MoPbSe3Te in Pm, monoclinic; r2SCAN+rVV10 (remark: doubtful: it includes the strain energy of another functional's geometry); formation energy from the elements -0.21 eV per atom
HfNi6Ge4 in P-6m2, hexagonal; WC; volume per atom 13.0 Å³ per atom
bcc Ar in Im-3m, cubic, under 6 GPa pressure; WC; calculated band gap Eg 9.19 eV; vs experiment: Ar (fcc, Fm-3m) at ambient pressure: band gap 14.2 eV
In4SrBaO8 in P1, triclinic; TASK; calculated band gap Eg 2.71 eV
C26H28N4O2 in P21/c, at 0.5 GPa; r2SCAN+D3(BJ) (remark: doubtful: the cell isn't fully relaxed); volume per atom 8.5 Å³ per atom; vs experiment: C26H28N4O2 (P21/c) at ambient pressure: volume 9.32 Å³/atom (243 K, diffraction)
Ga3ScLa4O12 in P-1, triclinic, constrained to the La4AlGa3O12 lattice; r2SCAN+rVV10; calculated minimum vertical band gap 5.099 eV
In4Te2SeS in R3m, rhombohedral; PET-OMat-S+D3(BJ) (machine-learned potential); G_VRH 14.44 GPa; Hill-averaged Young's modulus 36.80 GPa; elastic stiffness c11 57.95 GPa; elastic stiffness c12 21.13 GPa; elastic stiffness c13 15.06 GPa; elastic stiffness c33 35.56 GPa
C6H7N3O3 in P2_1/c, monoclinic; rVV10; volume per atom 8.9 Å³ per atom; vs experiment: volume 9.46 Å³/atom (173 K, diffraction)
Ga2In2MgSr in P-3m1, trigonal; DFT (LDA); calculated band gap Eg 0.00 eV
Cu2MgF6 in P-31m, trigonal; mTASK; net spin moment 0.22 μB per atom
WTl2Br6 in Fm-3m, cubic, -3% isotropic strain within the (111) plane; DFT-PBEsol; electronic density of states near the Fermi level (within about 0.2 eV) 0.929 states/eV per atom; total energy per atom referenced to zero strain 8.015 meV atom⁻¹; mean in-plane normal stress in the tension-positive convention -1.663 GPa
pyrochlore-type In2Si2O7; RS-DDH; calculated band gap Eg 4.39 eV
PtGa in Pm-3m; hybrid DFT (HSE06); electronic density of states near the Fermi level (within about 0.2 eV) 0.310 states/eV per atom; Fermi-surface average of vF 11.21 10⁵ m/s
Co4ZrHf2Ge2Si2 in Immm, orthorhombic; DFT (r2SCAN); electronic density of states near the Fermi level (within about 0.4 eV) 0.602 states/eV per atom; G_VRH 116.1 GPa; Hill-averaged Young's modulus 289.1 GPa; ν_VRH 0.244; polycrystalline longitudinal sound velocity 6.021 km s⁻¹; transverse wave speed cT in a polycrystalline solid 3.501 km s⁻¹
WHfAg2O6 in Fm-3m, cubic; GW (G₀W₀@HSE06); calculated minimum vertical band gap 3.115 eV
Ga3AsTe3 in R3m, rhombohedral; DFT-PBEsol; volume per atom 26.1 Å³ per atom